Calculated properties

Ag3AlGa2S6 [P31m, no. 157], P31m ordering, 33% unlike pairs by HSEsol => median photon energy hν for optical transitions 5.946 eV
MoP2 [Cmc21], -0.8% biaxial strain in the (001) plane by SevenNet-0 (machine-learned potential) => total energy per atom referenced to zero strain 0.767 meV atom⁻¹, mean in-plane normal stress in the tension-positive convention -1.049 GPa
InAl3BAs5 [R3m, no. 160] by PBEsol => formation energy per atom -0.13 eV per atom
pyrite-type MnTe2 by rev-vdW-DF2 => formation energy per atom -0.09 eV per atom [lab value: formation enthalpy = -125.6 kJ/mol]
YZrN2 [P4/mmm] by PET-OMat-S (machine-learned potential) => G_Hill 138.3 GPa, polycrystalline Young's modulus (Hill) 334.2 GPa, elastic constant C11 360.4 GPa, elastic constant C12 122.2 GPa, elastic constant C13 85.74 GPa, elastic constant C33 410.6 GPa
FeB-type TiB, under biaxial strain of +1.2% in the (010) plane by r²SCAN => maximum first-shell Ti–neighbour separation r_max 2.588 Å, (010) out-of-plane strain -0.302 %
TlPbGeO3F [P-6m2, no. 187] by TASK => calculated Eg^dir 4.358 eV
SrPdTl [P-62m, no. 189] by AM05 (remark: doubtful) => electronic DOS in a window of about ±0.2 eV centered on the Fermi energy 0.428 states/eV per atom
SrTiO3 [Amm2] by AM05 => electron effective mass m* 0.57 mₑ [lab value: SrTiO3 (phase not stated): electron mass = 4.9 m_e (5.3e+20 carriers per cm³, 4.2 K, density-of-states, all ellipsoids, n-type hydrogen-reduced, magnetic susceptibility)]
C4H9NSe3 [P212121, no. 19] by r2SCAN+D3(BJ) => formation energy per atom -0.03 eV per atom
Ti5Te8 [C2/m, no. 12] by PBEsol => average volume per atom 24.5 Å3/atom
FrRb2Ag3Sb2 [R-3m, no. 166] by PBEsol => electron effective mass m* 0.27 mₑ
Nb3In [P4/mmm, no. 123] by HSE06 (remark: doubtful) => avg. Fermi velocity vF 3.686 10⁵ m/s
metacinnabar (HgS), +3.6% [110] uniaxial strain, lateral dimensions fixed by ωB97X => calculated Eg^dir 4.419 eV [lab value: HgS (F-43m): optical gap = 0.54 eV (film, absorption edge from transmission and reflection)]
MgTiF6 [R-3] by vdW-DF3-opt1 => formation energy per atom -3.62 eV per atom
ordered SnSe0.25S0.75 [Pm, no. 6], under biaxial strain of -2.4% in the (010) plane by PBEsol => average volume per atom 23.1 Å3/atom